Calculated properties

MgLa2Ga2 in P4/mbm, Li substituting for Ga, 1 in 12 / PBEsol / average DOS within approximately ±0.4 eV of the Fermi level: 1.026 states/eV per atom
Mo2IrCo in P4/mmm / PET-OMat-S (machine-learned potential) / K0: 274 GPa
KHO(010) slab in P2_1/c, thickness t = 7.9 Å / HSEsol / ionisation energy: 5.06 eV
RaB2PbO6 in R-3, neutral H interstitial defect, 40 atoms/cell / PBEsol (remark: doubtful: two programs disagree under PBEsol) / maximum atom-resolved spin moment: 0.626 μ_B
WTi3C4 in I4/mmm, Re at the W position, 1 in every 4 substituted / HSE06 (remark: doubtful: it includes the strain energy of another functional's geometry) / ΔE_sub: 0.88 eV
LuScV2O8 in I-4 / r²SCAN / E_f: -3.20 eV/atom
LiCl(110) slab in P4_2/mnm, thickness t = 11.6 Å / LDA / ionisation energy: 6.08 eV
TaMn in Pm-3m / r²SCAN+SOC / average DOS within approximately ±0.2 eV of the Fermi level: 0.225 states/eV per atom
MnAl in Pm-3m, As substituting for Al, 1 in 16 / EV93 (remark: doubtful) / net magnetic moment of the simulation cell (spin only): 45.82 μ_B
BeCdSSe in P3m1 / r²SCAN+rVV10 / harmonic mean of the directional hole effective masses: 0.437 m0
Mg3La2Pd2 in C2/m / MACE-MPA-0 (machine-learned potential) / K0: 54 GPa
LiNbO3-type ZnGeO3 in R3c, Rh at the Ge position, 1 in every 8 substituted / r²SCAN / net magnetic moment of the simulation cell (spin only): 1 μ_B / maximum atom-resolved spin moment: 0.544 μ_B
Hf3FeRh2 in P4/mmm / r²SCAN (remark: without LO-TO splitting) / top zone-centre optical mode: 197 cm⁻¹
YAuAl in Pnma / PBEsol / calculated energy band gap: 0.00 eV
Ru3IrCu2Al6 in P4/mmm, neutral O interstitial defect, 48-atom supercell, elemental reference states / MACE-MPA-0 (machine-learned potential) / defect formation enthalpy ΔHf: -2.09 eV
ScNiF5 in C2/c, neutral He interstitial defect, 28 atoms/cell / r²SCAN (remark: not the ground state) / maximum displacement of a host atom from its unrelaxed position: 0.189 Å
Ga2Se5 in I4/m / r²SCAN (remark: doubtful) / harmonic mean of the directional hole effective masses: 0.654 m0
Cs2TaSBr5 in I4mm, Cl at the Br position (site 2 of 2), 1 in every 20 substituted / BLYP / ΔE_sub: -0.48 eV
AgHg2InS4 in I-42m, neutral Kr interstitial defect, 32-atom supercell, elemental reference states / r²SCAN / defect formation enthalpy ΔHf: 2.77 eV
PbSb2O6-type MnSb2O6 / HSE06 / calculated energy band gap: 2.43 eV; vs experimental value: MnSb2O6 (P321): band gap 1.78 eV (nanostructure, photoacoustic spectroscopy)
Ta5Nb3C2N2 in P3m1, neutral vacancy on the N sublattice (next to 6 Ta), 48 atoms/cell / PBEsol+DMFT / largest persistent d-electron local moment in the paramagnet: 0.083 μ_B / largest unscreened (instantaneous) d-shell local moment: 1.690 μ_B
GaAl6As7 in R3, neutral vacancy on the Al sublattice (site 1 of 2), 56 atoms/cell / r²SCAN / net magnetic moment of the simulation cell (spin only): 3 μ_B / maximum atom-resolved spin moment: 0.327 μ_B
Sr3AgIn in Cmcm, (001) surface, 5.6 Å film / PBEsol (remark: doubtful) / average DOS within approximately ±0.2 eV of the Fermi level: 0.936 states/eV per atom
CoAgAl3 in P3m1, Ga at the Al position (8-fold site), 1 in every 18 substituted / PBEsol / ΔE_sub: 0.20 eV
Cu2CdO4 in I4_1/a, S at the O position, 1 in every 16 substituted / HSE06 / calculated maximum gap around the Fermi energy: 1.325 eV / calculated occupied-unoccupied gap: 1.325 eV
Cs2TlTiBr6 in I4/mmm, Cl substituting for Br, 1 in 18 / HSE06 (remark: doubtful) / calculated maximum gap around the Fermi energy: 2.670 eV
Au2AgIn2Sn in P-4m2, Pd at the Sn position, 1 in every 4 substituted / PET-OMat-S (machine-learned potential) / ΔE_sub: 0.09 eV
Cs2BeO2(010) slab in C2/m, thickness t = 8.8 Å / HSE06 / ionisation energy: 3.74 eV
Sc5CuSe2S6 in R3m / r²SCAN (remark: doubtful: the result may have an error that comes from the set-up or the analysis) / average electron effective mass: 0.63 m0
OsSi2 in Cmce, (110) surface, 9.5 Å film / HISS (remark: doubtful: it includes the strain energy of another functional's geometry) / surface formation energy: 1.97 J/m²
Pb6Se5Te in P-3m1 / r²SCAN / lattice parameter a: 4.414 Å / lattice parameter c: 21.60 Å
MnPt4PdAs in P4/mmm, neutral Pd interstitial, 28-atom cell, from the pure elements / r²SCAN+rVV10 / defect formation enthalpy ΔHf: 1.67 eV